PET-OMAD-S (machine-learned potential) run on InPbBi (space group Cm, No. 8) finished: volume = 30 Å³/atom
LDA run on wurtzite CdO, +2% [11-20] uniaxial strain finished: volume = 15 Å³/atom [observed: unstrained CdO (Fm-3m): volume = 12.94 Å³/atom (diffraction)]